DFT results

formula, symmetry, case, functional, remark, result, lab value
Ca2Pt2Al, Immm, -, PET-OMat-S (machine-learned potential), -, softest optical mode frequency at q = 0 (negative if unstable) 87.21 cm^-1, -
CdTe3Zn2, Cmc21, -, HSE06, -, volume per atom 31.0 Å³ per atom, -
C4Si2TiW, P3m1, "P3m1 ordering, 40% unlike pairs", PBEsol, -, volume per atom 11.5 Å³ per atom, -
LiBa2AgAs2, P-6m2, -, HSE06, -, "calculated direct gap Eg,dir 1.264 eV", -
Hg6S5Se, P31m, -, PET-OMat-S (machine-learned potential), -, volume per atom 27.6 Å³ per atom, -
lutetium(III) chloride, Pmmn, -, HSE06+D3, -, mass density 4.107 g/cm³; mean nearest-neighbor separation 2.612 angstrom; a 3.517 angstrom; b 6.976 angstrom; unit cell dimension c 9.271 angstrom; avg. NN distance at the Lu site (6 neighbors) 2.614 angstrom, LuCl3 (C2/m): density 3.98 g/cm³
CoCu2Pt2, P-3m1, -, LDA, doubtful, magnetocrystalline anisotropy energy (positive for an easy axis) 0.019 meV per atom; magnetocrystalline anisotropy energy density (positive for an easy axis) 0.232 MJ/m³, -
Cu5Ta3, P4/mmm, +2.4% (001) biaxial strain, MACE-MPA-0 (machine-learned potential), -, volume per atom 14.5 Å³ per atom, -
Pb2ZrTaO6, Fm-3m, -, PBEsol, -, average DOS within approximately ±0.2 eV of the Fermi level 0.414 states/eV per atom; Hill-averaged shear modulus GH 42.71 GPa; Hill Young's modulus EH 119.0 GPa; C11 343.7 GPa; C12 105.0 GPa; C44 17.80 GPa, -
Ga4MnO8Zn, F-43m, -2% (111) biaxial strain, PBEsol, -, volume per atom 10.3 Å³ per atom, -
Hf2Se6Zr, R-3, -, rev-vdW-DF2, -, volume per atom 24.9 Å³ per atom, -
K2Sb2Se3Te, P1, -, LDA, doubtful: it includes the strain energy of another functional's geometry, formation enthalpy -0.62 eV atom⁻¹, -
CdAlPS, R3m, -, B3LYP, -, calculated bandgap 3.01 eV, -
Ga3Al3P2Sb4, Cm, -, PBEsol, -, formation enthalpy -0.18 eV atom⁻¹, -
AgCr4MnSe8, F-43m, -1.6% (001) biaxial strain, PBEsol, -, net magnetization 1.14 μ_B/atom, -
Cs2F5Mo, P4/mmm, -, PBEsol, -, formation enthalpy -2.57 eV atom⁻¹, -
AsHInNa, P63mc, -, HSE06, -, calculated bandgap 1.65 eV, -
V2CrSi6, C222, -, WC, -, average DOS within approximately ±0.2 eV of the Fermi level 0.575 states/eV per atom, -
BaGe3O4, P-62c, +1.6% biaxial strain in the (10-10) plane, PBEsol, -, calculated bandgap 2.15 eV, -
Li2O2Sr, I41/amd, -, G0W0+BSE, -, binding energy of the lowest Q = 0 exciton 0.675 eV; optical gap (lowest bright exciton) 4.527 eV; refractive index at 589 nm including excitonic effects 1.874, -
Ga4S3Se2Te, Cm, -, MVS, -, average DOS within approximately ±0.2 eV of the Fermi level 0.121 states/eV per atom, -
wurtzite indium(III) arsenide, P63mc, +1.6% (10-10) biaxial strain, PBEsol, -, calculated bandgap 0.00 eV, "InAs (wurtzite, P63mc): band gap 0.44 eV (nanostructure, 300 K, polarized photocurrent spectroscopy)"
C5FeO5, C2/c, "biaxially strained by +2% in the (001) plane, cell otherwise fixed", rVV10, -, effective mass of electrons 4.70 m_e, -
Br4GePb, C2, -, SCAN+rVV10, -, formation enthalpy -0.94 eV atom⁻¹, -